Formula	Symmetry	System	Method	Atomic volume [Å3/atom]	experimental value
La3Al3N2O6	Cm	uniaxially strained by +1.5% along [010]	MACE-MPA-0 (machine-learned potential)	15	-
Sr2Cl2BrI	R3m	+2.4% (0001) biaxial strain	PBE	36	-
Mg10TlIn	C2	-1.2% (001) biaxial strain	PBEsol	22	-
CoNiSi4	C2/m	-1.5% (010) biaxial strain	LDA	12	-
ZrNbO4	R-3m	-	PBEsol	10	-
TaNbP2	Imm2	-	SevenNet-0+D3(BJ) (machine-learned potential)	16	-
alpha-CsPbI3	-	-	r2SCAN	51	CsPbI3 (Pnma): volume 44.39 Å³/atom (293 K, diffraction)
SnGe3S4	Pm	-	PET-OMAD-S (machine-learned potential)	21	-
MoCo	Pm-3m	-	PBE	14	-
stage-2 lithiated graphite (LiC12)	-	-	PBE+D3(BJ)	9	-
Pb2CuTeO6	I4/m	-	SevenNet-0 (machine-learned potential)	13	-
PbSiGe2	R3m	+0.8% uniaxial strain along [0001]	PBEsol	26	-
stannite-type Cu2ZnSnS4	-	+1.6% (100) biaxial strain	MACE-MPA-0 (machine-learned potential)	21	unstrained Cu2ZnSnS4 (I-4): volume 20.02 Å³/atom (293 K, diffraction)
Ti4CN3	R-3m	+3% (0001) biaxial strain	CHGNet 0.3.0 (machine-learned potential)	10	-
ZnMnO2	C2/m	-	PET-OMat-S (machine-learned potential)	11	-
Ba2ZrTiO6	Fm-3m	-	PET-OMat-S (machine-learned potential)	14	-